In experiments on SiP (Cmc21) at ambient pressure, the band gap is 1.71 eV.
Task: estimate the HSE12s result for silicon phosphide [R3m] (at 1 GPa).
Answer: theoretical smallest direct gap 2.594 eV

Task: estimate the mBEEF result for the barium titanium lead oxide Ba2TiPbO6 [Fm-3m].
Answer: enthalpy of formation -2.6 eV/atom

Task: estimate the DFT-PBEsol result for SrHfP2O8 [P-3m1].
Answer: Debye temperature from elastic constants 430.5 K

Q: What does DFT-HSE06 give for the hafnium tin oxide Hf3SnO8 [I-42m]?
A: The volume per atom is 11 Å³ per atom.

Task: estimate the AM05 result for the scandium copper aluminum germanide Sc3CuAl3Ge2 [P-62m] (remark: doubtful).
Answer: density of states within about 0.2 eV of the Fermi energy 0.533 states/eV per atom

Task: estimate the DFT-PBEsol result for the scandium aluminum nitride Sc2AlN3 [P-3m1] (+0.8% biaxial strain in the (0001) plane) (remark: without LO-TO splitting).
Answer: top zone-centre optical mode 691 cm^-1

Task: estimate the MACE-MPA-0 (machine-learned potential) result for ordered Ga0.2Al0.8Sb0.6As0.4 [R3m].
Answer: elastic tensor component C44 22.88 GPa, Poisson's ratio νH in the Hill approximation 0.301, empirical Vickers hardness estimate 3.852 GPa, longitudinal sound velocity vl (polycrystalline) 4.617 km/s, aggregate shear-wave velocity VS 2.461 km/s and Debye temperature from elastic constants 271.8 K

Q: What does PET-OMat-S (machine-learned potential) give for Ca2MgPAs [Cmc21]?
A: The enthalpy of formation is -1.1 eV/atom.

Q: What does DFT-r2SCAN give for La3YLu2Se3S3 [Cm]?
A: The min. optical phonon freq. at Γ (imag. as negative) is 71.39 cm^-1.

Q: What does CHGNet 0.3.0 (machine-learned potential) give for ordered Zn0.5Hg0.5O [C2/c] (-1.5% biaxial strain in the (001) plane)?
A: The strain energy is 2.088 meV atom⁻¹ and the average of the two in-plane principal stresses (tension taken as positive) is -1.534 GPa.

Q: What does DFT-PBEsol give for orthorhombic LaScO3 [Pnma] (+2.4% uniaxial strain along [010]) (remark: without LO-TO splitting)?
A: The top zone-centre optical mode is 655 cm^-1.

In the lab, SiC (P63mc) shows a Debye temperature of 1300 K (4H, 300 K).
Task: estimate the DFT-PBEsol result for 4H-silicon carbide [P6_3mc] (started as P63mc).
Answer: Debye temperature from elastic constants 1144 K

When unstrained Mn3Si (D0_3, Fm-3m) is measured, the ordered moment is 0.19 μB (for Mn, 4.2 K, B/D sites).
Q: What does AM05 give for D03 trimanganese silicide (-3.6% uniaxial strain along [001], other dimensions held)?
A: The density of states within about 0.2 eV of the Fermi energy is 1.145 states/eV per atom, the average Fermi velocity is 1.750 10⁵ m/s, the spin polarization around the Fermi energy is 53.83 %, the maximum atom-resolved spin moment is 1.778 Bohr magnetons, the strain energy is 15.33 meV atom⁻¹ and the σ (uniaxial, tension positive) is -12.67 GPa.

Q: What does PET-OMAD-S (machine-learned potential) give for BePbPAs [I212121]?
A: The volume per atom is 22 Å³ per atom.

Q: What does DFT-PBEsol give for Ga3N2As [P3m1] (-2% biaxial strain in the (10-10) plane) (remark: without LO-TO splitting)?
A: The top zone-centre optical mode is 643 cm^-1.

Q: What does DFT-r2SCAN give for CsK2InCl6 [R3] (+2% biaxial strain in the (0001) plane)?
A: The ε(0) is 6.